Simulation summary

With PBE+D3, we obtain for tetragonal SbO₂ [I4₁/amd] an electronic density of states near the Fermi level (within about 0.2 eV) of 0.231 states/eV per atom and a relative energy vs. the C2/c polymorph of 205.5 meV per atom.

Calculations on cubic AuScZn₂ [Fm3̄m] with r2SCAN yield an electronic density of states near the Fermi level (within about 0.2 eV) of 0.293 states/eV per atom and a Fermi velocity averaged over the Fermi surface of 6.843 10⁵ m/s.

With PBEsol, we obtain for a sheet of AlPSe2Te2 an electronic density of states near the Fermi level (within about 0.2 eV) of 0.396 states/eV per atom.

With PBE, we obtain for hexagonal Ru₃Ni [P6̄m2] (+3% biaxial strain in the (0001) plane, other dimensions held) an electronic density of states near the Fermi level (within about 0.2 eV) of 1.088 states/eV per atom, a Fermi velocity averaged over the Fermi surface of 3.761 10⁵ m/s, a strain energy of 45.10 meV per atom and a mean in-plane stress (negative in compression) of 16.77 GPa.

Calculations on cubic Nb₃Sn [Pm3̄m] (at 6 GPa) with r2SCAN yield an electronic density of states near the Fermi level (within about 0.2 eV) of 0.918 states/eV per atom and a Fermi velocity averaged over the Fermi surface of 3.152 10⁵ m/s.

Calculations on rock-salt ZrN [Fm-3m] with LDA yield an electronic density of states near the Fermi level (within about 0.2 eV) of 0.318 states/eV per atom, a Fermi velocity averaged over the Fermi surface of 10.63 10⁵ m/s, an arithmetic mean of the Voigt and Reuss shear moduli of 167.5 GPa, an aggregate Young's modulus Y (VRH) of 420.5 GPa, a C11 of 626.1 GPa and a C12 of 115.9 GPa. Measurements on ZrN (Fm-3m) find a shear modulus of 160 GPa, a Young's modulus of 510 GPa (fcc), a C11 of 471 GPa (rock salt) and a C12 of 88 GPa (295 K, neutron scattering).

Calculations on tetragonal CdZnO₂ [P4/mmm] with rVV10 yield an electronic density of states near the Fermi level (within about 0.2 eV) of 0.087 states/eV per atom.

Calculations on CaF2-type CoSi₂ (at 4.5 GPa) with PBE yield an electronic density of states near the Fermi level (within about 0.2 eV) of 0.343 states/eV per atom and a Fermi velocity averaged over the Fermi surface of 7.467 10⁵ m/s.